{"formula": "NbO8TaY2", "sg": "P2", "case": "at 12 gigapascals", "xc": "HSE06@PBE", "remark": "doubtful: the step to a band edge, which was taken from another method's bands, may not hold here", "calculated band gap [eV]": 5.56}
{"formula": "Ruddlesden–Popper Sr3Ti2O7", "sg": "I4/mmm", "case": "-0.8% uniaxial strain along [110]", "xc": "LAK", "hole mass (harmonic mean over directions) [m_e]": 1.442}
{"formula": "CaO6SnTi2", "sg": "P4/mmm", "xc": "DFT (PBEsol)", "elastic constant C33 [GPa]": 337.5, "elastic constant C44 [GPa]": 92.93}
{"formula": "BaBi2Mg2", "sg": "P-3m1", "case": "+1.5% isotropic strain within the (0001) plane", "xc": "r2SCAN+rVV10", "calculated smallest direct gap [eV]": 0.990}
{"formula": "GaAlN2", "sg": "P3m1", "case": "-2.4% biaxial strain in the (0001) plane", "xc": "DFT-LDA", "lowest optical phonon at the zone centre (negative if imaginary) [cm⁻¹]": 180.3}
{"formula": "TiV", "sg": "Cmmm", "xc": "DFT (PBE)", "formation energy [eV/atom]": 0.12}
{"formula": "VN", "sg": "P4/nmm", "case": "at 2 GPa", "lab value": "VN (Fm-3m) at ambient pressure: volume = 8.82 Å³/atom (293 K, diffraction)", "xc": "DFT (PBE)", "volume [Å³/atom]": 8.7}
{"formula": "Cr2MoO9Sr3", "sg": "P63/mmc", "xc": "PBE+U", "magnetic moment [μB/atom]": 0.00}
{"formula": "cubic NZr", "xc": "TPSS", "density of states within about 0.2 eV of the Fermi level [states/eV per atom]": 0.332, "mean Fermi velocity [10⁵ m/s]": 10.24}
{"formula": "MoO6W", "sg": "Pm", "case": "-2.4% uniaxial deformation along [010]", "xc": "rVV10", "volume [Å³/atom]": 12.9}
{"formula": "Zn5SSe4", "sg": "R3m", "case": "+1% biaxial strain in the (0001) plane", "xc": "PBE+D3(BJ)", "electron effective mass [m_e]": 0.11}
{"formula": "MgO2Zn", "sg": "P3m1", "xc": "DFT-LDA", "formation energy [eV/atom]": -2.36}
{"formula": "Fe3NiP4", "sg": "Pm", "case": "-1.5% uniaxial deformation along [100]", "xc": "optB88-vdW", "density of states within about 0.2 eV of the Fermi level [states/eV per atom]": 0.370, "energy relative to the unstrained cell [meV/atom]": 2.856, "uniaxial stress, positive in tension [GPa]": -5.172}
{"formula": "CHf", "sg": "P63/mmc", "lab value": "CHf (Fm-3m): formation enthalpy = -209.6 kJ/mol", "xc": "DFT (PBE)", "formation energy [eV/atom]": -0.72}
{"formula": "AsCuMn2Se4", "sg": "Cm", "case": "-1% isotropic strain within the (001) plane", "xc": "DFT (PBEsol)", "longest distance from Mn to its first shell of neighbours [Å]": 2.490, "strain normal to the (001) plane [%]": 1.200}
{"formula": "Ga3InSe4", "sg": "Cm", "case": "-0.8% isotropic strain within the (100) plane", "xc": "HSE06@PBE", "calculated smallest direct gap [eV]": 1.612}
{"formula": "HfN2Zr", "sg": "P-3m1", "xc": "MACE-MPA-0 (machine-learned potential)", "formation energy [eV/atom]": -1.45}
{"formula": "Y3Sc2In3N8", "sg": "Cm", "case": "+3% biaxial strain in the (010) plane", "xc": "WC", "calculated band gap [eV]": 0.88}
{"formula": "N11Si6Y3", "sg": "P4bm", "xc": "GFN1-xTB (tight binding)", "calculated band gap [eV]": 0.48}
{"formula": "Hf2SSe3", "sg": "P-3m1", "case": "+2% isotropic strain within the (0001) plane", "xc": "PBE+D3(BJ)", "strain normal to the (0001) plane [%]": -0.834}
{"formula": "ilmenite-type GeO3Zn", "sg": "R-3", "xc": "MACE-MPA-0 (machine-learned potential)", "bulk modulus [GPa]": 161}
{"formula": "LiRuIn2", "sg": "Fm-3m", "case": "+4.5% biaxial strain in the (110) plane, other dimensions held", "xc": "DFT (PBEsol)", "lowest optical phonon at the zone centre (negative if imaginary) [cm⁻¹]": 94.54}
{"formula": "B2CrO6Pt", "sg": "R-3", "xc": "r2SCAN meta-GGA", "magnetic moment [μB/atom]": 0.00}
{"formula": "BiRuAl2O6", "sg": "R3", "xc": "DFT (PBE)", "magnetic moment [μB/atom]": 0.10}